Computed values

palmierite-type Sr$_3$V$_2$O$_8$, Te on the vanadium site (Te$_{\mathrm{V}}$), 1 in every 4 substituted
functional: RS-DDH
calculated widest gap near the Fermi level: 2.138 eV
calculated gap between filled and empty levels: 1.619 eV
largest spin moment on one atom: 0.217 μB
experimental value: undoped Sr3V2O8 (R-3m): band gap 3.45 eV (powder, 295 K, UV-visible diffuse reflectance)